1. FeRbS<sub>2</sub> (C2/c): LDA largest local magnetic moment (spin contribution) 2.859 μB [experiment: ordered moment 1.83 μB (for Fe, ordered moment quoted from Bronger and co-workers)]
2. ilmenite TiNiO<sub>3</sub> (R-3), uniaxial strain ∥ [1-100]: +4.5%: HSE06 (remark: not the ground state) largest local magnetic moment (spin contribution) 1.741 μB, total energy per atom referenced to zero strain 15.40 meV/atom, uniaxial stress (tension positive) 10.87 GPa [experiment: unstrained TiNiO3 (ilmenite, R-3): ordered moment 2.25 μB (for Ni)]
3. NiP<sub>2</sub>O<sub>6</sub> (C2/m), constrained to the NiV<sub>2</sub>O<sub>6</sub> lattice: vdW-DF largest local magnetic moment (spin contribution) 1.627 μB
4. FeK<sub>2</sub>GeTe<sub>4</sub> (I-42m): WC largest local magnetic moment (spin contribution) 3.145 μB
5. MnK<sub>2</sub>Cl<sub>4</sub>Br<sub>2</sub> (I4/mmm), (001) in-plane biaxial strain of +1.2%: DD-r²SCANH largest local magnetic moment (spin contribution) 3.526 μB
6. Ba2CrNbO6 (Fm-3m): r²SCAN+SOC (remark: not the ground state) largest local magnetic moment (spin contribution) 2.775 μB, largest magnitude of the atomic orbital moment μ<sub>L</sub> 0.028 μB
7. LaNiO4 (P-1), +2% uniaxial strain along [001]: HISS largest local magnetic moment (spin contribution) 0.920 μB
8. VGdO<sub>4</sub> (P4/nbm), uniaxial strain ∥ [110]: -3%: PBEsol largest local magnetic moment (spin contribution) 6.877 μB, total energy per atom referenced to zero strain 4.831 meV/atom, uniaxial stress (tension positive) -4.378 GPa
9. WMo<sub>3</sub>O<sub>8</sub> (Pm-3m): r2SCAN largest local magnetic moment (spin contribution) 1.408 μB
10. Cu2NiSiO4 (P2/m), +1.6% uniaxial strain along [001]: PBEsol largest local magnetic moment (spin contribution) 1.511 μB, total energy per atom referenced to zero strain 2.192 meV/atom, uniaxial stress (tension positive) 4.478 GPa
11. NiSiO<sub>3</sub> (R-3), uniaxial strain ∥ [0001]: -1.5%: PBEsol+U+SOC largest local magnetic moment (spin contribution) 1.753 μB, largest magnitude of the atomic orbital moment μ<sub>L</sub> 0.172 μB
12. Sn<sub>2</sub>ZnMnO<sub>6</sub> (R3): r²SCAN+rVV10 largest local magnetic moment (spin contribution) 4.324 μB
13. MnCaF<sub>6</sub> (R-3), uniaxial strain ∥ [0001]: -4.5%: optB86b-vdW+U largest local magnetic moment (spin contribution) 2.906 μB
14. V<sub>2</sub>CaO<sub>4</sub> (Fd-3m): PBEsol largest local magnetic moment (spin contribution) 1.605 μB [experiment: V2CaO4 (low-temperature monoclinic distorted CaFe2O4 type, P21/c): ordered moment 1.3 μB (single crystal, for V, 4.2 K, zero-field 51V NMR)]
15. MnO<sub>2</sub> (Pnnm): HSE06 largest local magnetic moment (spin contribution) 2.654 μB [experiment: MnO2 (rutile, P42/mnm): ordered moment 2.34 μB (for Mn, neutron scattering)]
16. FeO (Cmc2<sub>1</sub>), constrained to the CoO lattice: HSEsol largest local magnetic moment (spin contribution) 3.541 μB [experiment: FeO (Fm-3m): ordered moment 4.03 μB (for Fe, for the composition Fe₀.₉₉O, at 8 K, by neutron diffraction, on a powder)]
17. CuK<sub>4</sub>P<sub>2</sub>S<sub>8</sub> (P-1): EV93 largest local magnetic moment (spin contribution) 0.369 μB
18. MnSr<sub>2</sub>SeO<sub>6</sub> (I4/m), constrained to the Sr<sub>2</sub>MnTeO<sub>6</sub> lattice: r²SCAN+rVV10 largest local magnetic moment (spin contribution) 2.888 μB
19. MnO (Cmc21): HSE06 (remark: doubtful: it relaxed to a cell whose proportions differ from the given one's by over 8%) largest local magnetic moment (spin contribution) 4.219 μB [experiment: MnO (rhombohedrally distorted rocksalt, antiferromagnetic, Fm-3m): ordered moment 4.55 μB (for Mn, 7.7 K, neutron powder diffraction)]
20. VK<sub>2</sub>I<sub>3</sub>F (Immm): PBEsol+SOC largest local magnetic moment (spin contribution) 2.629 μB, largest magnitude of the atomic orbital moment μ<sub>L</sub> 0.032 μB
21. ZnMn<sub>3</sub>S<sub>2</sub>Te<sub>2</sub> (Pm): revPBE0 largest local magnetic moment (spin contribution) 4.512 μB
22. PbMnO<sub>3</sub> (R-3): PBEsol+SOC largest local magnetic moment (spin contribution) 2.602 μB, largest magnitude of the atomic orbital moment μ<sub>L</sub> 0.030 μB
23. CrZnF<sub>6</sub> (R-3): MVS largest local magnetic moment (spin contribution) 2.051 μB
24. VRbBr<sub>3</sub> (P6<sub>3</sub>/mmc): HSE03 (remark: not the ground state) largest local magnetic moment (spin contribution) 2.719 μB [experiment: ordered moment 1.5 μB (hexagonal, for V, extrapolated to 0 K)]